Simulation summary

formula	space group	case	theory	remark	result	experimental value
4H-Ge	P63/mmc	+1.5% isotropic strain within the (10-10) plane	GFN1-xTB (tight binding)	without LO-TO splitting	top zone-centre optical mode 226 cm-1	unstrained Ge (diamond cubic, Fd-3m): highest zone-centre phonon = 300.5 cm⁻¹ (300 K, micro-Raman spectroscopy)
Pb2YNbO6	Fm-3m	-	SevenNet-l3i5 (machine-learned potential)	-	formation energy from the elements -2.18 eV atom⁻¹	-